DFT results

Mo4S3Se5 (Pm) (-0.5% uniaxial strain parallel to [100]) was studied in vdW-DF-C09, where its calculated lowest direct band-gap energy E_dir equals 1.193 eV.

CdHgZr2S6 (R32) (-1.6% biaxial strain in the (0001) plane) was studied in PBE0@PBE, where its calculated lowest direct band-gap energy E_dir equals 2.980 eV.

KLiH2Te2 (Pm) (-1.6% uniaxial strain parallel to [001]) was studied in DFT (PBE), where its calculated lowest direct band-gap energy E_dir equals 2.287 eV.

MgZnO2 (P3m1) (+3% shear deformation between [1-100] and [11-20]) was studied in HSE06@PBE, where its calculated lowest direct band-gap energy E_dir equals 3.414 eV. Measurements on MgZnO2 (alloy, P63mc) find a band gap of 4.5 eV (film).

Within GW (G0W0@LDA), zinc-blende GaN (F-43m) (+1.5% uniaxial strain along [111]) is found to have a calculated lowest direct band-gap energy E_dir of 2.632 eV. As measured, unstrained GaN (cubic, F-43m) has a band gap of 3.3 eV.

Within hybrid DFT (HSE06), YAlBN3 (P3m1) is found to have a calculated lowest direct band-gap energy E_dir of 2.926 eV.

Ge3Si3N8 (Cc) was studied in HSE06@PBE, where its calculated lowest direct band-gap energy E_dir equals 4.897 eV.

Janus SnSSe (P3m1) was studied in hybrid DFT (HSE06), where its calculated lowest direct band-gap energy E_dir equals 1.848 eV.